First-principles data

With PW91, we obtain for wolframite nickel tungstate (biaxial ε_∥ = -1.5%, (001) plane) a harmonic average of the effective mass of holes over crystal directions of 2.231 m_0 and a maximum local spin moment of 1.539 μ_B. Experiment gives NiWO4 (P2/c) an ordered moment of 2.25 μB (for Ni, by neutron diffraction, on a single crystal). With DFT-PBEsol, we obtain for SSe₂TeZn₄ (space group #42) a mean atomic volume of 22.8 A^3/atom. Calculations on Ca2ScNbO6 (space group P4/mmm) with DFT-PBE yield a mean atomic volume of 13.2 A^3/atom. With PBE+D3(BJ), we obtain for GaNbS₄ (space group #10) (biaxial ε_∥ = -1.5%, (100) plane) a unit-cell parameter a of 5.559 Å, a b of 3.370 Å, a unit cell dimension c of 6.088 Å, a crystal density of 4.239 g/cm3, a mean distance to the closest neighbouring atom of 2.404 Å and a minimum distance from Ga to its nearest neighbors of 2.375 Å. Calculations on AsAu₂Mn₂Sb (space group #99) with DFT-r2SCAN yield a computed bandgap energy of 0.00 eV. Calculations on wurtzite AlN (space group P63mc) (-1.5% biaxial strain in the (0001) plane) with MACE-MPA-0 (machine-learned potential) yield a lowest ω_opt(Γ) (< 0 if imaginary) of 220.2 cm-1. With DFT-PBEsol, we obtain for ScAgGe (space group P-62m) a mean atomic volume of 17.8 A^3/atom. With PBE+U, we obtain for CuO₂Zn (space group #166) (at 12 GPa) a magnetic moment per atom of 0.25 μB per atom. With DFT-PBE, we obtain for NbMoRu6 (space group P4/mmm) (+2% biaxial strain in the (001) plane) a mean atomic volume of 14.7 A^3/atom. Calculations on ordered Ga₀.₄Al₀.₆P (space group #119) (at 6 GPa) with DFT-r2SCAN yield a harmonic average of the effective mass of holes over crystal directions of 0.326 m_0. With PET-OMAD-S (machine-learned potential), we obtain for Pb3SeTe2 (space group P-3m1) a lowest ω_opt(Γ) (< 0 if imaginary) of 42.52 cm-1. With DFT-PBEsol, we obtain for bromellite (beryllium oxide) (shear strain of +2.25% between the [0001] and [112̄0] directions) (remark: without LO-TO splitting) a maximum zone-center phonon frequency (no LO-TO splitting) of 872 cm-1. As measured, unstrained BeO (bromellite, P63mc) has a highest zone-centre phonon of 1097 cm⁻¹ (Raman). Calculations on Mo₃ReS₈ (space group #44) (biaxial ε_∥ = +1%, (010) plane) with GFN1-xTB (tight binding) yield a density of electronic states g(E) within roughly 0.4 eV on either side of the Fermi level of 0.236 states/eV per atom. Calculations on AlHSiSr (space group #156) with DFT-r2SCAN yield a mean atomic volume of 19.1 A^3/atom. With DFT-PBE, we obtain for C₂HfO₃Zr₄ (space group #166) (at the lattice parameters of HfZr₄C₂N₃) a mean distance to the closest neighbouring atom of 2.269 Å and a ⟨d⟩ from the O site to its 6 NNs of 2.353 Å. With DFT-PBEsol, we obtain for CuLiO₂ (space group #12) (at 5 GPa) (remark: without LO-TO splitting) a maximum zone-center phonon frequency (no LO-TO splitting) of 653 cm-1.